Simulation summary

crystal & space group & theory & compression modulus [GPa] & measured \\
\hline
Mn$_4$Al$_2$B$_4$O$_{12}$Te & I$\bar{4}$2m, tetragonal & r2SCAN+U & 144 & - \\
FeBe$_4$Ge & F$\bar{4}$3m, cubic & r2SCAN meta-GGA & 161 & - \\
La6Ni23 & Fm-3m & r2SCAN meta-GGA & 96 & - \\
LiBeAlO$_3$ & R3m, rhombohedral & r2SCAN meta-GGA & 172 & - \\
full-Heusler Fe$_2$TiSi & - & r2SCAN meta-GGA & 252 & - \\
Mn$_2$GaC & P6$_3$/mmc, hexagonal & r2SCAN meta-GGA & 166 & - \\
LiZn2ScS4 & P3m1 & r2SCAN+rVV10 & 67 & - \\
A15 Nb$_3$Ir & - & r2SCAN meta-GGA & 234 & - \\
L21 Pd$_2$MnAl & - & r2SCAN meta-GGA & 154 & - \\
Fe2Rh & P-3m1 & r2SCAN meta-GGA & 192 & - \\
RbAgFeF$_6$ & Imma, orthorhombic & r2SCAN meta-GGA & 60 & - \\
Cu$_8$O$_{11}$ & Fdd2, orthorhombic & r2SCAN meta-GGA & 114 & - \\
thallium antimony disulfide & R$\bar{3}$m, rhombohedral & r2SCAN+rVV10 & 50 & - \\
nickel tungsten oxide & P2/c, monoclinic & r2SCAN+U & 175 & bulk modulus = 137 GPa (monoclinic wolframite, powder, high-pressure synchrotron XRD) \\
molybdenum dibromide & P2$_1$/c, monoclinic & r2SCAN+U+rVV10 & 30 & - \\
BaCoZnAs2 & I-4m2 & GGA-PBEsol & 66 & - \\